With HSE06+D3(BJ), we obtain for oxygen (P41212) a largest spin moment on one atom of 0.831 μB and an energy relative to the C2/m structure of 1.05 meV/atom. Calculations on Rb2GeClBr5 (I4mm) (+2.4% biaxial strain in the (001) plane, other dimensions held) with DFT-PBEsol yield a mean electron mass of 0.37 electron masses. Calculations on MgHg4S4Se (Imm2) with DFT (LDA) (remark: doubtful: it includes the strain energy of another functional's geometry) yield an energy of formation of -0.5 eV per atom. With AM05, we obtain for YAgGa (C2/m) (remark: doubtful: it includes the strain energy of another functional's geometry) an energy of formation of -0.5 eV per atom. Calculations on Ga7AlTeSe7 (P3m1) with HSE06+D3 yield a lattice constant a of 3.798 Å, a lattice constant c of 33.09 Å, a density of 4.801 g/cm³, a mean distance to the nearest neighbour of 2.467 Å, a shortest distance from Al to its first shell of neighbours of 2.455 Å and a longest distance from Al to its first shell of neighbours of 2.496 Å. Calculations on Ag4Cu3 (I4/mmm) with PET-OMat-S (machine-learned potential) yield an energy of formation of 0.1 eV per atom. With GW (G₀W₀@PBE), we obtain for V2RhPd (P4/mmm) a calculated band gap of 0.0 eV. Calculations on Ru2PdNiSiGe3 (P1) (P1 order with 17% unlike pairs) with DFT (r2SCAN) yield a volume of 14 Å³ per atom. Calculations on GaAl3P3Sb (R3m) with TPSS yield a mean electron mass of 0.22 electron masses. With hybrid DFT (HSE06), we obtain for Na2Ta2Se3S (P3m1) (-2% biaxial strain in the (0001) plane) a calculated smallest direct gap of 1.787 eV, a hole mass (harmonic mean over directions) of 0.449 m_e, an energy relative to the unstrained cell of 9.735 meV/atom and a mean in-plane stress, positive in tension of -3.999 GPa. Calculations on Heusler TiCo2Sn (-1.5% biaxial strain in the (110) plane) with MACE-MPA-0 (machine-learned potential) yield a volume of 14 Å³ per atom. When unstrained TiCo2Sn (Fm-3m) is measured, the volume is 13.96 Å³/atom (diffraction). Calculations on Zn2AuGaSe4 (I-42m) with DFT-PBEsol yield an energy of formation of -0.5 eV per atom. Calculations on CsCdCoH6 (P312) (at 12 GPa) with rSCAN yield a calculated smallest direct gap of 2.336 eV. With DFT-PBEsol, we obtain for YNiIn (P-62m) (+2% biaxial strain in the (10-10) plane) a volume of 20 Å³ per atom. Calculations on CaAuGa3 (I4mm) with DFT-PBEsol yield an energy of formation of -0.5 eV per atom. With DFT-PBEsol, we obtain for Zr4RuAlC2 (P-6m2) (at 4 GPa) a volume of 16 Å³ per atom. Calculations on Sn2SeTe (Pmn21) with DFT (LDA) yield a volume of 28 Å³ per atom. Calculations on TaMo4Se10 (P1) (at 3 GPa) with HSE06+D3(BJ) yield a density of states within about 0.4 eV of the Fermi level of 0.233 states/eV per atom. Calculations on IrPt2CoAl4 (Cmmm) with BLYP (remark: doubtful: it includes the strain energy of another functional's geometry) yield an energy of formation of -0.8 eV per atom. With mBEEF, we obtain for Sc3CoAl (P63/mmc) a density of states within about 0.2 eV of the Fermi level of 0.833 states/eV per atom. With DFT-PBEsol, we obtain for Ag2CuSnSe4 (I-4) a density of states within about 0.2 eV of the Fermi level of 0.560 states/eV per atom. Calculations on CrIr2Rh (P4/mmm) with PET-OMat-S (machine-learned potential) (remark: without LO-TO splitting) yield a top optical phonon of 219 cm⁻¹. Calculations on In3Al2BSb6 (P3m1) with MACE-MPA-0 (machine-learned potential) (remark: without LO-TO splitting) yield a top optical phonon of 469 cm⁻¹. Calculations on Tl2FeSe2 (Ibam) with DFT (r2SCAN) (remark: not the ground state) yield a net moment of 0.8 μB per atom.